Computed values

Formula  Space group  Case  observed  Functional  Remark  Result
Ba3GeSn2O9  P-3m1  -  -  optB86b-vdW  doubtful: it includes the strain energy of another functional's geometry  ΔHf -2.44 eV/atom
V-Pt-Ga compound VPtGa  F-43m  -  -  DFT (LDA)  -  mean atomic volume 16.0 Å³/atom
ScB3N4  P-4m2  -  -  DFT-r2SCAN  without LO-TO splitting  highest-frequency Γ mode without LO–TO splitting 1104 cm^-1
BiSb3S2Te4  R3m  -  -  PET-OMat-S+D3(BJ) (machine-learned potential)  -  mean atomic volume 29.5 Å³/atom
NiAs-type PdTe  -  (10-10) plane strained biaxially by +1.2%  unstrained PdTe (P63/mmc): volume = 21.17 Å³/atom (diffraction)  DFT-HSE06  -  mean atomic volume 21.5 Å³/atom
Ta-Zr compound Ta2Zr5  I4/mmm  -  -  DFT-HSE06  without LO-TO splitting  highest-frequency Γ mode without LO–TO splitting 172 cm^-1
Mn-Co-Ni-Sn compound MnCoNiSn  F-43m  at the lattice parameters of MnCoNiAl  -  r2SCAN+rVV10  -  DOS near EF (about ±0.2 eV) 0.527 states/eV per atom; mean carrier speed at the Fermi energy 4.236 10⁵ m/s; spin polarisation of the electronic states near the Fermi level -42.19 %; maximum local spin moment 3.579 μB
Ba-Cu compound Ba2Cu3  R-3m  -  -  BEEF-vdW  -  ΔHf -0.08 eV/atom
cubic Laves phase TiCr2  -  -0.5% [111] uniaxial strain  -  SCAN  -  DOS near EF (about ±0.2 eV) 0.500 states/eV per atom
ZnMnSn  P4/nmm  on the lattice of MgMnSn  -  DFT-r2SCAN  -  computed energy gap 0.00 eV
CsKPdH2  I4mm  -  -  DFT (LDA)  doubtful  ε(0) 10.7
BaZrF6  Cmme  +3% biaxial strain in the (001) plane, other dimensions held  -  DD-r2SCANH  -  computed energy gap 11.75 eV
Cs2CaH2F2  I4/mmm  pressure: 4 GPa  -  PBE0+SOC  -  computed energy gap 5.30 eV
Ti3RuCd2  P4/mmm  -  -  PET-OMat-S (machine-learned potential)  -  Hill-averaged shear modulus GH 44.04 GPa; Hill-averaged Young's modulus 116.8 GPa; elastic modulus C11 200.7 GPa; elastic modulus C12 67.11 GPa; elastic modulus C13 96.27 GPa; elastic modulus C33 113.6 GPa
Mg-Pb compound Mg2Pb3  R-3m  -  -  DFT-r2SCAN  doubtful  DOS near EF (about ±0.2 eV) 0.473 states/eV per atom
ordered Ge0.6Si0.4  R-3m  (0001) plane strained biaxially by +3%  -  GFN1-xTB (tight binding)  -  mean atomic volume 24.4 Å³/atom
ordered Mg0.2Cd0.4Zn0.4Te  R3m  -  -  DFT-r2SCAN  -  D_calc 5.245 g/cm3; mean distance to the closest neighbouring atom 2.727 Å; length of lattice vector a 4.485 Å; c-axis lattice parameter 55.48 Å; average distance from the Te site to its 4 nearest neighbors 2.758 Å
AlB2-type BaGa2  -  -  -  DFT-PBEsol  -  mean atomic volume 27.7 Å³/atom
Cs2SrI3Cl  Immm  on the lattice of Cs2CaI3Cl  -  DFT-PBEsol  -  computed energy gap 4.11 eV
NbSnSSe3  P3m1  -  -  r2SCAN+rVV10  -  ΔHf -0.70 eV/atom
In2Ga3N3Bi2  R3m  -  -  DFT-PBEsol  -  ΔHf -0.08 eV/atom
InAl4As2Sb3  Cm  -  -  DFT-r2SCAN  -  mean atomic volume 27.6 Å³/atom
ordered RbAgSe0.5Te0.5  P-6m2  -  -  DFT-HSE06  -  computed energy gap 0.70 eV
Cu2HgSiSTeSe2  Cm  -  -  PET-OMat-S (machine-learned potential)  -  Hill-averaged shear modulus GH 23.56 GPa; Hill-averaged Young's modulus 62.08 GPa; Γ-point frequency of the computational cell's topmost phonon branch 434.5 cm^-1; mixing enthalpy with respect to Cm Cu2HgSiSSe3 and Cm Cu2HgSiSTe3 4.179 meV per atom; VRH Poisson's ratio 0.318; longitudinal sound velocity vl (polycrystalline) 3.851 km/s